With r2SCAN, we obtain for the magnesium zinc oxide Mg₃Zn₂O₅ (R3̄m) (-3% equibiaxial strain in (0001)) a hole mass (harmonic mean over directions) of 1.188 m_e.
With HSE06@PBE, we obtain for a sheet of SnGe3Se4 (+1.6% biaxial strain in its plane) a calculated band gap of 1.7 eV.
With PET-OMat-S (machine-learned potential), we obtain for BaHfSn2O7 (Imma) a lowest optical phonon at the zone centre (negative if imaginary) of -183.4 cm⁻¹.
Calculations on the lead lanthanum titanium oxide PbLa₂TiO₆ (R3̄) with PBE yield a volume of 15 Å³ per atom.
With PBEsol, we obtain for the gallium aluminum nitride GaAl₃N₄ (P4̄3m) (+0.8% equibiaxial strain in (001)) a hole mass (harmonic mean over directions) of 0.623 m_e, an energy relative to the unstrained cell of 1.068 meV/atom and a mean in-plane stress, positive in tension of 2.079 GPa.
Calculations on the calcium nickel tungsten oxide Ca₂NiWO₆ (I4/m) with mBJ yield a largest spin moment on one atom of 1.788 μB. In experiments on Ca2NiWO6 (P21/c), the ordered moment is 1.94 μB (for Ni, 10 K, neutron powder diffraction).
Calculations on Zr2GeSiO8 (P-4m2) (+1.5% biaxial strain in the (100) plane) with PBEsol yield a mean electron effective mass of 0.79 electron masses.
With PBEsol, we obtain for SnSiO4 (Cmmm) (-2% biaxial strain in the (001) plane) a mean electron effective mass of 0.28 electron masses.
Calculations on LaInGa intermetallic (P6̄m2) with PBE (remark: doubtful: it includes the strain energy of another functional's geometry) yield a formation energy of -0.6 eV per atom.
With RPBE, we obtain for N1 Te1 Zr2 (Pmm2) a density of states within about 0.2 eV of the Fermi level of 0.591 states/eV per atom.
With GFN1-xTB (tight binding), we obtain for InGa2As3 (Imm2) (+4.5% uniaxial strain along [001]) (remark: without LO-TO splitting) a highest zone-center phonon frequency of 246 cm⁻¹.
With PBEsol, we obtain for C1 O4 Si1 (P2) ((001)-plane biaxial strain: +4.5%, cell clamped out of plane) a mean distance to the nearest neighbour of 1.454 Å, a shortest distance from Si to its first shell of neighbours of 1.623 Å and a longest distance from Si to its first shell of neighbours of 1.658 Å.
With r2SCAN, we obtain for PdAuSn₈ intermetallic (C222) (+1.5% equibiaxial strain in (100)) a longest distance from Pd to its first shell of neighbours of 2.842 Å and a strain normal to the (100) plane of -1.352 %.
Calculations on the potassium scandium zirconium oxide KScZr₂O₆ (Amm2) with HSE06+D3(BJ) yield a calculated band gap of 5.1 eV.
With r2SCAN+D3(BJ), we obtain for W4S3Se5 (Cm) (Cm order with 45% unlike pairs) an energy relative to the Cm order with 50% unlike pairs of 0.842 meV/atom.
With PBE, we obtain for the manganese iron telluride MnFeTe₂ (P3̄m1) (+0.5% equibiaxial strain in (0001)) a calculated band gap of 0.0 eV.